First-principles data

Formula, Symmetry, System, Theory, Remark, Result, expt.
LuMoO4I, "C2/m, no. 12", -, r²SCAN, -, energy of formation -2.50 eV/atom, -
C54 TiSi2, "Fddd, no. 70", "uniaxial ε_[001] = +2.4%, ε⊥ = 0", r²SCAN, -, phonon-limited resistivity at 300 K 12.2 μΩ cm, unstrained TiSi2 (Fddd): resistivity 16.9 μΩ cm (295 K)
Cs3AgAuI, "I4/mmm, no. 139", -, GGA-PBEsol, -, bulk modulus 12 GPa, -
YInS2, R-3m, -, WC, -, energy of formation -1.60 eV/atom, -
Ag2HgCl2Br2, "C2, no. 5", -, r²SCAN, doubtful, lattice constant b 11.46 Å, -
Pb3SnO6, "R-3, no. 148", at p = 3 GPa, r²SCAN, -, lowest optical phonon at the zone centre (negative if imaginary) 55.70 cm⁻¹, -
LiCdPTe4, "I-4, no. 82", uniaxial strain ε = -2.4% along [110], optB88-vdW, without LO-TO splitting, top optical phonon 332 cm-1, -
AgInSTe, I212121, -, evGW@r2SCAN, -, theoretical band gap 1.07 eV, -
SnPbZn2SeTe3, "Pm, no. 6", at the lattice parameters of SnPbCd2SeTe3, r2SCAN50+SOC, -, theoretical smallest direct gap 2.550 eV, -
KTaF6, R-3, -, GGA-PBEsol, -, elastic constant C33 16.91 GPa; elastic constant C44 12.38 GPa; Poisson's ratio (Hill average) 0.336; longitudinal speed of sound in a polycrystal 2.723 km/s; transverse speed of sound in a polycrystal 1.354 km/s; elastic Debye temperature 157.7 K, -
3R-TaSe2, -, at p = 4 GPa, rVV10, -, theoretical band gap 0.00 eV, "TaSe2 (R3m) at ambient pressure: band gap 0 eV (a metal, no gap)"
CaInGeH, P3m1, -, LDA+SOC, -, theoretical smallest direct gap 0.805 eV, -
BaMgAsBr, "P4/nmm, no. 129", (110) plane strained biaxially by +2%, MS2, -, theoretical band gap 1.48 eV, -
SrMg2H6, P4/mmm, at 4 GPa, N12, -, theoretical band gap 2.70 eV, -
Ba2InO3F, "P4/nmm, no. 129", (001) plane strained biaxially by -2%, r²SCAN, -, strain normal to the (001) plane 1.977 %, -
NiAs-type ScTe, -, uniaxial strain ε = -1% along [1-100], r²SCAN, -, theoretical band gap 0.00 eV, -
ordered Sr0.5Ca0.5Se2, "C2, no. 5", -, r²SCAN, -, volume 27.6 Å³/atom, -
Sc4TiVCo6, "C2/m, no. 12", -, PBEsol+SOC, doubtful: the result may owe much to the strain of another method's geometry, largest spin moment on one atom 0.802 μB, -
YTlSe2, "P6_3/mmc, no. 194", -, SCAN, -, volume 28.9 Å³/atom, -
Fr2MnI4Cl2, "I4/mmm, no. 139", -, PBEsol+U, doubtful: it includes the strain energy of another functional's geometry, energy of mixing from Fr2MnCl6 and Fr2MnI6 in the Fm-3m structure 1.165 meV/atom, -
In2SeBr2Cl2, "Fmmm, no. 69", -, HSE, -, density 3.736 g/cm³; mean distance to the nearest neighbour 2.749 Å; lattice constant a 8.635 Å; lattice constant b 10.23 Å; lattice constant c 10.86 Å; mean distance from Cl to its nearest neighbour 2.446 Å, -
TaTiC2, "P4/mmm, no. 123", -, GGA-PBEsol, -, phonon-limited resistivity at 300 K 13.3 μΩ cm, -
Mn2Mo, "I4/mmm, no. 139", -, GGA-PBEsol, -, theoretical band gap 0.00 eV, -
ordered CaAs0.25P2.75, "P1, no. 1", -, HSE, -, density 2.655 g/cm³; mean distance to the nearest neighbour 2.380 Å; lattice constant a 5.902 Å; lattice constant b 7.808 Å; lattice constant c 8.380 Å; mean distance from the Ca site to its 10 nearest neighbours 3.239 Å, -
LaAuZnGa2, I-4m2, on the lattice of LaCuZnGa2, HSE, -, theoretical band gap 0.00 eV, -
V5Ga, "Cmmm, no. 65", -, PET-MAD-S 1.6 (machine-learned potential), -, energy of formation -0.15 eV/atom, -
Ta2CoRu5, "I4/mmm, no. 139", at p = 6 GPa, LDA, -, volume 13.4 Å³/atom, -
CsAgPbF6, "P312, no. 149", -, GGA-PBEsol, without LO-TO splitting, top optical phonon 463 cm-1, -
TiGeO4, "I-4m2, no. 119", (001) plane strained biaxially by -2.4%, rigid-ion Morse (force field), -, "energy relative to the unstrained cell 13.69 meV/atom; mean in-plane stress, positive in tension -8.454 GPa", -
NbMo2Al9, Fmmm, -, r²SCAN, -, volume 15.2 Å³/atom, -
FePd, "Fddd, no. 70", -, HSE, doubtful: this method may have relaxed the cell to another structure than the given one, density of states within about 0.4 eV of the Fermi level 0.489 states/eV per atom; spin polarisation near the Fermi level -54.20 %; highest zone-centre vibration of the computed cell 233.0 cm⁻¹, -
ScTaN2O, "Fmm2, no. 42", -, TASK, -, mean electron mass 0.79 m_e, -